Simulation summary

Crystal	Symmetry	Case	expt.	Method	Remark	Result
NaBO2	#36	-	-	DFT-HSE06	-	computed band gap 6.15 eV
Cs2Ni2I3Br3	P63/mmc	-	-	r2SCAN+rVV10	-	largest atomic moment 1.42 μB; magnetisation 0.00 T; lead of parallel spins over the best other order -152 meV per magnetic atom
Al9Ni2Nb2Hf6	#187	-	-	DFT-r2SCAN	-	volume 16.7 Å³/atom
Tl3POS3	P-1	-	-	DFT-r2SCAN	-	formation energy -0.78 eV/atom
FeCs4Te2I2	#71	-	-	r2SCAN+rVV10	-	formation energy -1.25 eV/atom
SrKI3	#63	-	-	a fit to the RPA's screening (on r2SCAN's bands)	-	inverse range of the screening 1.16 Å⁻¹
Mn9Be5Si13	I4mm	-	-	DFT-r2SCAN	-	formation energy -0.26 eV/atom
PbCaSr	#62	-	-	r2SCAN+rVV10	-	formation energy -0.76 eV/atom
MnCoF4	#10	-	-	r2SCAN+U	the magnetic order is undecided	largest atomic moment 4.25 μB; magnetisation 0.79 T; lead of parallel spins over the best other order -11 meV per magnetic atom
PdHgK2F6	#14	-	-	DFT-r2SCAN	-	formation energy -2.13 eV/atom
Fe2NaO2N	#4	-	-	DFT-r2SCAN	-	density 3.93 g/cm³; energy above competing phases 51 meV/atom; cohesive energy 4.67 eV/atom
Ag9Te	#143	spin polarisation off	-	r2SCAN+rVV10	-	formation energy 0.01 eV/atom
Ni3Gd4	#220	-	-	DFT-PBE	-	volume 22.5 Å³/atom
CrO2F2	Fdd2	compare: mixture	-	RPBE against the same mixture	-	energy in RPBE above the mixture of its competing phases -201 meV per atom
MoFe3NiO8	#8	-	-	r2SCAN+U	-	formation energy -1.42 eV/atom
BeCsCl3	#167	-	-	r2SCAN+rVV10	-	magnetic moment 0.00 μB/atom
MnLiSi2O6	#15	-	-	DFT-r2SCAN	-	formation energy -2.69 eV/atom
RuScMg2O6	#2	pH: 7	-	a Pourbaix diagram (r2SCAN, with tabulated energies of ions and oxides)	-	driving force to decompose in water at pH 7 and 1.23 V 0.16 eV per atom; share of its atoms other than O and H that dissolve or leave as gas at pH 7 and 1.23 V 50 %; volume of the solids with oxygen that it turns into at pH 7 and 1.23 V, over its own 0.6
MnVSiO5	Cc	-	-	r2SCAN+U	-	formation energy -2.57 eV/atom
Mn2TlF6	#119	-	-	r2SCAN+U	-	largest atomic moment 3.91 μB; magnetisation 0.78 T; size of the spin polarisation at Fermi level 100 %; lead of parallel spins over the best other order 6 meV per magnetic atom
TiEuN2	#227	-	-	DFT-r2SCAN	-	largest atomic moment 6.36 μB; magnetisation 1.59 T; size of the spin polarisation at Fermi level 69 %; lead of parallel spins over the best other order 21 meV per magnetic atom
RbLaHf2O6	R32	-	-	DFT-r2SCAN	-	volume 13.9 Å³/atom
MoFeMn2O6	#1	-	-	r2SCAN+U	-	density 5.29 g/cm³; energy above competing phases 87 meV/atom
ZrIrSi	Pnma	-	-	DFT-r2SCAN	-	density 10.75 g/cm³; energy above competing phases -117 meV/atom; cohesive energy 7.03 eV/atom; states at Fermi level 0.56 per eV per atom
FeCuSe2	#111	-	-	r2SCAN linear response, mean field	-	mean-field Néel temperature by linear response 1229 K
CsKSe	Pnma	-	-	r2SCAN+rVV10	-	volume 37.5 Å³/atom
KCN	#166	-	KCN (Fm-3m): density 1520 kg/m³ (289 K)	DFT-r2SCAN	-	density 1.87 g/cm³; energy above competing phases 149 meV/atom; cohesive energy 4.77 eV/atom
MnMgO2	#15	-	-	PBE+U	-	magnetic moment 0.00 μB/atom
Lu(OH)Se·H2O	#25	-	-	r2SCAN+rVV10	-	density 6.13 g/cm³; energy above competing phases 36 meV/atom; cohesive energy 4.50 eV/atom
manganotantalite (Ta2MnO6)	-	-	-	r2SCAN+U	-	magnetic moment 0.00 μB/atom
CaU3N6	P-3m1	-	-	DFT-r2SCAN	the magnetic order is undecided	largest atomic moment 0.78 μB; magnetisation 0.17 T; size of the spin polarisation at Fermi level 100 %; lead of parallel spins over the best other order 1 meV per magnetic atom
CeReC2	Pnma	-	-	DFT-r2SCAN	-	bulk modulus 208 GPa